Formula, Symmetry, System, Method, Calculated band gap [eV], expt.
SnGeO4, I-4m2, -1.6% biaxial strain in the (001) plane, HSE06, 3.23, -
orthorhombic PdTeSe, "Pmn21, #31", -, sX-LDA, 0.00, -
tetragonal Ca2YCu3, "P4/mmm, #123", -, HISS, 0.00, -
cubic perovskite BaOsO3, -, pressurized to 12 GPa, HSE06, 0.00, "BaOsO3 (Pm-3m) at ambient pressure: band gap 0 eV (a metal, no gap)"
rhombohedral Li4AgCl5, "R3m, #160", +2% uniaxial deformation along [1-100], HSE06, 4.21, -
monoclinic Hf2Pt2ZnHg, "C2/m, #12", +1.6% biaxial strain parallel to (001), HSE06, 0.00, -
Eu2Pd3, Immm, -, r²SCAN, 0.00, -
D022 tantalum trialuminide, -, strained +0.75% in shear between [100] and [001], HSE06, 0.00, "unstrained TaAl3 (I4/mmm): band gap 0 eV (metallic, no gap)"
monoclinic SnGeSi8C2, "Cm, #8", -, HSE12s, 0.00, -
Al2Si2O7, C2/m, -, rev-vdW-DF2, 5.31, -
orthorhombic SrMg3Ga, "Cmcm, #63", -, r²SCAN, 0.00, -
half-Heusler YPdSb, -, -, M06, 1.06, -
orthorhombic LuCoZn, "Imma, #74", -, HSE06, 0.00, -
monoclinic ordered Hf0.5Zr0.5Cl2, "Pm, #6", -, TPSSh, 1.38, -
monoclinic In4BAs3Sb2, "Cm, #8", -, HSE06, 0.28, -
triclinic MgZn4S4Te, "P1, #1", -, HSE06, 3.14, -
rhombohedral CoIr3Sb4Te4, "R3, #146", +2.4% biaxial strain parallel to (0001), LDA, 0.38, -
tetragonal Na2MgPbSe4, "I-4, #82", pressurized to 1 GPa, DD-r2SCANH, 2.53, -
Y2PdAg, P4/mmm, -, r2SCAN+SOC, 0.00, -
monoclinic TaNbPt2Pd8, "C2/m, #12", -, PBEsol, 0.00, -
Cu2AlInSeSTe2, P1, -, HSE06, 1.40, -
monoclinic YCuS2, "P2/m, #10", -, HSE06, 2.13, -
orthorhombic Al3GaC2O2, "Fmm2, #42", -, HISS, 2.53, -
orthorhombic ZrNbWPd, "Immm, #71", -1% uniaxial deformation along [010], HSEsol, 0.00, -
tetragonal Mg2ZnNi, "P4/mmm, #123", -, r²SCAN, 0.00, -
Ti6HfNb2In3, Cmmm, +2.4% biaxial strain in the (001) plane, TASK, 0.00, -
tetragonal ordered Mg0.5Zn0.5S, "I-42d, #122", pressurized to 2 GPa, r²SCAN, 3.53, -
cubic MgHfPtPd, "F-43m, #216", -, HSE06, 0.00, -
Z-phase TaCrN, "P4/nmm, #129", -, r2SCAN-L, 0.00, -
trigonal Cd3MgSe2Te2, "P3m1, #156", -, CAM-B3LYP, 3.77, -
IrInO4, I41md, on the lattice of IrAlO4, r2SCAN+D3(BJ)-ATM+SOC, 0.00, -
orthorhombic Rb3TaS2Se2, "Fmm2, #42", -, r2SCAN+D3(BJ), 2.74, -